First-principles data

hcp Co [P63/mmc], +1% uniaxial strain along [0001] by EAM (force field) → volume per atom 11.2 Å^3/atom [expt.: unstrained Co (P63/mmc): volume 11.07 Å³/atom (diffraction)]
monoclinic AuPTe<sub>2</sub>O<sub>8</sub> [P2] by DFT (PBEsol) → volume per atom 15.4 Å^3/atom
hexagonal Al<sub>2</sub>SeS [P-6m2], 33% unlike-species pairs, P-6m2 ordering by r2SCAN+D3(BJ) → volume per atom 23.2 Å^3/atom
hexagonal CoAg [P6<sub>3</sub>/mmc], opposite spins on successive (0001) layers by DFT (PBE) → volume per atom 14.6 Å^3/atom